Within r2SCAN, tetragonal AgF₄Y (I4₁md) is found to have a cell volume per atom of 17 Å3/atom.
Within r2SCAN, tetragonal AuHfSc (P4mm) is found to have a cell volume per atom of 21 Å3/atom.
Within r2SCAN, monoclinic Cu₂Rb₂S₄Sc (C2/m) is found to have a cell volume per atom of 22 Å3/atom.
monoclinic Bi₂Ga₄In₅ (C2/m) was studied in r2SCAN, where its cell volume per atom equals 26 Å3/atom.
monoclinic Li₂MnNiO₈P₂ (P2₁/m) was studied in r²SCAN+U, where its cell volume per atom equals 10 Å3/atom.
Within r2SCAN, monoclinic AuSr₂Zn (P2₁/m) is found to have a cell volume per atom of 30 Å3/atom.
Within r²SCAN+U, Ca2CrF6 (P42/mnm) is found to have a cell volume per atom of 15 Å3/atom.
rhombohedral I₈K₃SrTl₃ (R3̄m) was studied in r²SCAN+rVV10, where its cell volume per atom equals 45 Å3/atom.
trigonal Ge₂LaPd₂Sc (P3̄m1) was studied in r2SCAN, where its cell volume per atom equals 20 Å3/atom.
monoclinic Pt₂SbSnSr (P2₁/m) was studied in r2SCAN, where its cell volume per atom equals 23 Å3/atom.
orthorhombic MnPd₁₄Te (Amm2) was studied in r2SCAN, where its cell volume per atom equals 15 Å3/atom.
Within r²SCAN+rVV10, orthorhombic LiPb₂SbSe₄ (Imma) is found to have a cell volume per atom of 26 Å3/atom.
triclinic Cu₄Pd₇Rh (P1̄) was studied in r2SCAN, where its cell volume per atom equals 14 Å3/atom.
Within r2SCAN, hexagonal As₇Ho₂Ni₁₂ (P6̄) is found to have a cell volume per atom of 13 Å3/atom.
tetragonal BaMgP (P4/nmm) was studied in r²SCAN+rVV10, where its cell volume per atom equals 31 Å3/atom.
Within r2SCAN, rhombohedral CuIrNiSr (R3m) is found to have a cell volume per atom of 20 Å3/atom.
Within r2SCAN, rhombohedral Cs₃InO₁₂S₃ (R3c) is found to have a cell volume per atom of 18 Å3/atom.
orthorhombic N₂NiTi₄ (Cmcm) was studied in r2SCAN, where its cell volume per atom equals 12 Å3/atom.
monoclinic Al₂Ca₂Ga (C2/m) was studied in r2SCAN, where its cell volume per atom equals 24 Å3/atom.
Within r2SCAN, rhombohedral Bi₃Ni₂ (R3̄c) is found to have a cell volume per atom of 22 Å3/atom.
monoclinic AsMnS (P2₁/c) was studied in r2SCAN, where its cell volume per atom equals 19 Å3/atom.
In the lab, Hf (P63/mmc) shows a volume of 22.35 Å³/atom (diffraction). Within r2SCAN, cubic Hf (Im3̄m) is found to have a cell volume per atom of 22 Å3/atom.
Within r2SCAN, rhombohedral CoPd (R3̄m) is found to have a cell volume per atom of 13 Å3/atom.
tetragonal Mg₄Rh₅Ta (P4/mmm) was studied in r2SCAN, where its cell volume per atom equals 15 Å3/atom.
Sc3NiGa3Ge2 (P-62m) was studied in r2SCAN, where its cell volume per atom equals 17 Å3/atom.
trigonal CrHgIO₆ (P312) was studied in r2SCAN, where its cell volume per atom equals 13 Å3/atom.
Li3Pa2ZrSe6 (C2/m) was studied in r2SCAN, where its cell volume per atom equals 22 Å3/atom.
Within r2SCAN, CoNi5Pt6 (Immm) is found to have a cell volume per atom of 13 Å3/atom.
Within r2SCAN, tetragonal H₅Mg₂Ni₂ (P4/mmm) is found to have a cell volume per atom of 8 Å3/atom.
monoclinic In₇Pd₄Sr₃ (C2/m) was studied in r2SCAN, where its cell volume per atom equals 24 Å3/atom.
Within r2SCAN, tetragonal CaLaSn (P4/nmm) is found to have a cell volume per atom of 33 Å3/atom.
Within r²SCAN+U, orthorhombic FeK₂O₄ (Pnma) is found to have a cell volume per atom of 16 Å3/atom.